Computed values

compound, space group, case, lab value, functional, result
triclinic Li2AgAuAs4, P1, on the lattice of Li2AgAuP4, -, DFT-PBEsol, average nearest-neighbor distance ⟨dNN⟩ 2.444 Å; average distance from the As site to its first coordination shell 2.460 Å
tetragonal Cs2TaSBr5, I4mm, -, -, CAM-B3LYP, calculated band gap Eg 5.9 eV
cubic MnCo15, Pm-3m, -, -, vdW-DF2, formation energy per atom 0.1 eV/atom
monoclinic Zr4N3, C2/m, -, -, HISS, electronic DOS in a window of about ±0.2 eV centered on the Fermi energy 0.301 states/eV per atom
cubic Rb3CoH6, Fm-3m, +2.4% biaxial strain in the (111) plane, -, DFT-PBEsol, strong-absorption edge at α = 10 × 10⁴ cm⁻¹ 3.724 eV; R at 589 nm 12.25 %; n(589 nm) 2.077; optical constant k at λ = 589 nm 0.004; n(193 nm) 1.336; optical constant k at λ = 193 nm 0.793
triclinic C7H7Cl2CuN7, P-1, -, -, rVV10, maximum local spin moment 0.531 μ_B
rhombohedral bismuth(III) selenide, R-3m, -, volume = 28.38 Å³/atom (diffraction), GFN1-xTB (tight binding), volume 26 Å³ per atom
Y2OsNiGe4, Amm2, -, -, DFT-r2SCAN, lowest zone-centre optic mode frequency (negative when imaginary) 39.00 cm^-1